Calculated properties

CdZn5S4Te2 (P3m1), Bi at the Te position (Bi_Te) (site 1 of 2), on 1 of 8 sublattice sites / PET-OMat-S (machine-learned potential) / substitutional energy 1.78 eV
HfVS4 (P-3m1) / MS1 / mean density of states in a window of roughly ±0.4 eV centred on EF 0.327 states/eV per atom / degree of spin polarisation around EF 84.53 % / highest spin moment of any atom 1.383 μ_B
ordered BeSe0.25Te0.75 (P-4m2), As at the Se position (As_Se), on 1 of 8 sublattice sites / DFT-PBEsol / substitutional energy 1.93 eV
W4Pt5Cu (P4/mmm) / EAM (force field) / C44 50.07 GPa / VRH Poisson's ratio 0.414 / isotropic aggregate VP 3.429 km/s / polycrystalline transverse sound velocity 1.311 km/s / Debye temperature from elastic constants 176.2 K
Cs2GeI4 (I4/mmm), (100) surface plane, thickness t = 11.6 Å / DFT-r2SCAN / E_vac − E_VBM 4.84 eV
Mo3S3Br (R-3) / DFT (LDA) / mean density of states in a window of roughly ±0.4 eV centred on EF 0.580 states/eV per atom
LaScNi2Sn2 (P-3m1), (10-10) surface plane, thickness t = 3.8 Å / DFT-r2SCAN / work function 4.35 eV
ZnHfO3 (Pnma) / DFT-r2SCAN / mh* (harmonic average over directions) 0.970 m_0
SrYPt2P2 (P-3m1) / PET-OMAD-S (machine-learned potential) / G_VRH 42.72 GPa / E_Hill 112.4 GPa / C11 197.0 GPa / C12 109.5 GPa / C13 63.45 GPa / C33 109.5 GPa
ordered Sn0.5Ge0.5S0.5Se0.5 (Pmmn), (100) surface plane, thickness t = 8.0 Å / PET-OMat-S (machine-learned potential) / γ_surf 0.18 J/m^2
fluorite-type platinum dialuminide, Hg at the Al position (Hg_Al), on 1 of 16 sublattice sites / DFT-HSE06 (remark: doubtful: it includes the strain energy of another functional's geometry) / substitutional energy 1.79 eV
V2CrW (Imm2) / TM (remark: doubtful: it includes the strain energy of another functional's geometry) / energy relative to the composition-weighted average of V3W and Cr3W in their Immm forms -43.20 meV per atom
NbPd (P4/mmm), (110) surface plane, thickness t = 9.8 Å / DFT-r2SCAN / ⟨dNN⟩ 2.739 angstrom / slab thickness between the outermost nuclei 7.758 angstrom / shortest interatomic contact 2.699 angstrom
Y4SiAs2Se (I-4m2), Bi at the Se position (Bi_Se), on 1 of 8 sublattice sites / rev-vdW-DF2 / mean density of states in a window of roughly ±0.4 eV centred on EF 0.250 states/eV per atom
Rb3WO3F3 (R3), N at the O position (N_O), on 1 of 9 sublattice sites / DFT-r2SCAN (remark: doubtful: differences from other cells or methods may come from unequal k-meshes, smearings or other settings) / highest spin moment of any atom 0.611 μ_B
TlSnCl3 (P-1), neutral Sn interstitial, 30-atom cell / rev-vdW-DF2 / calculated widest DOS gap near the Fermi level EF 1.145 eV / calculated HOMO-LUMO gap 1.145 eV
Ti10Sn7 (P-31m), Zr at the Ti position (Zr_Ti) (14-fold site), on 1 of 20 sublattice sites / TM / mean density of states in a window of roughly ±0.4 eV centred on EF 0.874 states/eV per atom
GaAl2AsSb2 (P3m1), Sn at the As position (Sn_As) (next to 4 Al), on 1 of 8 sublattice sites / DFT-HSE06 / calculated widest DOS gap near the Fermi level EF 0.358 eV / calculated HOMO-LUMO gap 0.000 eV
SrAlGa5 (P4mm) / optB88-vdW (remark: doubtful: it includes the strain energy of another functional's geometry) / formation enthalpy -0.26 eV per atom
germanium phosphide (R3m) / rVV10 / mean atomic volume 22.6 Å³/atom [experimental value: GeP (C2/m): volume = 20.75 Å³/atom (90 K, diffraction)]
Fe5PtPdNi3 (P4mm) / DFT-PBEsol / unit-cell parameter a 2.581 angstrom / cell parameter along the c axis 17.80 angstrom / mass per unit volume 10.60 g/cm^3 / ⟨dNN⟩ 2.512 angstrom / shortest interatomic contact 2.481 angstrom
NbVSb4 (Cm), Ta at the Nb position (Ta_Nb), on 1 of 6 sublattice sites / DFT-r2SCAN / unit-cell parameter a 10.16 angstrom / b-axis lattice constant 3.646 angstrom / cell parameter along the c axis 8.235 angstrom / mean dopant-site bond length (CN = 9) 2.915 angstrom / relative variation of the volume per atom -0.093 %
Ca3Cu2Ni2As4 (P-3m1), Hf at the Ca position (Hf_Ca) (next to 6 As and 6 Cu), on 1 of 9 sublattice sites / DFT-HSE06 / mean density of states in a window of roughly ±0.4 eV centred on EF 0.287 states/eV per atom
Mn2FeAs (F-43m), neutral Mn vacancy (next to 4 Fe and 4 Mn), 32-atom cell / DFT-PBEsol (remark: doubtful) / average outward displacement of the defect's nearest neighbors 0.053 angstrom / largest host-atom relaxation distance 0.066 angstrom